[r2SCAN] Nb24O25 (niobium oxide) (P4/mmm), neutral V(O) center, O-rich: defect formation energy = 0.8 eV
[r2SCAN+rVV10] Sb3Te2S2 (C2/m): volume = 30 Å³ per atom
[r2SCAN] Gd3SiON3H2 (Cmc2_1), (010) face: surface energy = 1.1 J/m²
[r2SCAN+rVV10] Pt-Cu-Al compound Pt2CuAl (I4/mmm), (114) face: work function = 4.9 eV
[r2SCAN+rVV10] InTe (indium telluride) (P2/m): energy of formation = -0.4 eV per atom [experiment: InTe (I4/mcm): formation enthalpy = -71.2 kJ/mol (298.15 K, direct synthesis in a calorimetric bomb)]
[HSE06] MgTa2N3 (magnesium tantalum nitride) (P6_3/mcm): theoretical band gap = 0.2 eV
[r2SCAN] ZrTi5O12 (zirconium titanium oxide) (Cm): energy of formation = -3.4 eV per atom
[r2SCANh] OsZn16Si15N32 (P1): energy of formation = -0.9 eV per atom
[r2SCAN] Al4SiAs2Te (I-4): energy of formation = -0.4 eV per atom
[r2SCAN] Cs2Ir5O10 (cesium iridium oxide) (C2/m) (remark: the magnetic order is undecided): net moment = 0.0 μB per atom
[r2SCAN] Zr5In4 (I4/mmm): volume = 22 Å³ per atom
[PBEsol] ScTaW2C4 (P63mc): shear modulus = 215 GPa, Young's modulus = 526 GPa
[r2SCAN+rVV10] ordered Ba0.5Sr0.5ScZn3 (R3m): volume = 24 Å³ per atom
[r2SCAN, from the Fermi surface] TaFeIr2Al2 (P-3m1): mean plasma frequency = 2.96 eV
[HSE06] Mg2K2Se2S (I-4m2): net moment = 0.0 μB per atom
[HSE06] ordered MgIn0.2Al1.8Te4 (I-4): theoretical band gap = 2.4 eV
[r2SCAN] TiGeO3 (R-3): volume = 15 Å³ per atom
[r2SCAN+U+rVV10] Ti3Co9Si16B2O50 (P1): shear modulus = 17 GPa, Young's modulus = 44 GPa
[r2SCAN] Ni6GeSi2 (P-62m): energy of formation = -0.4 eV per atom
[PBEsol] TiAlBiPbO6 (P4_2/m): net moment = 0.0 μB per atom
[learned potential, on a structure that it relaxed and DFT didn't] Ba8Ni3Ta4O24 (barium nickel tantalum oxide) (R-3m), (01-12) face, slab: large: adsorption energy of OH by a learned potential, on a structure that it relaxed and DFT didn't = 0.92 eV
[r2SCAN] Y5NbWO12 (yttrium niobium tungsten oxide) (C2): bulk modulus = 168 GPa
[r2SCAN] Th4TiN5 (thorium titanium nitride) (Pmmn): bulk modulus = 190 GPa
[r2SCAN] CuPd10Sc12Ba2Sb12S2 (P-4m2): net moment = 0.0 μB per atom
[HSE06+D3] Ti6PNS13 (R3): energy of formation = -1.2 eV per atom
[r2SCAN] AgCuIn2Se4 (silver copper indium selenide) (I-4), neutral V(Ag) center, Ag-rich: defect formation energy = 0.4 eV
[r2SCAN] Sc2ZrGe3 (scandium zirconium germanide) (Cmcm): volume = 19 Å³ per atom
[r2SCAN+rVV10] spinel ZnGa2O4 (Fd-3m): bulk modulus = 202 GPa [experiment: bulk modulus = 233 GPa (spinel)]
[r2SCAN] Ba4GeO3 (Cmcm): shear modulus = 26 GPa, Young's modulus = 67 GPa
[r2SCAN] Co-Ni-Pt compound Co3NiPt5 (I4mm), (001) face: surface energy = 1.6 J/m²
[r2SCAN] KPt8Si8 (potassium platinum silicide) (P422): shear modulus = 54 GPa, Young's modulus = 142 GPa
[r2SCAN] KMn2N2 (I4/mmm): density = 3.88 g/cm³, energy above competing phases = 32 meV/atom, cohesive energy = 3.81 eV/atom, states at Fermi level = 0.82 per eV per atom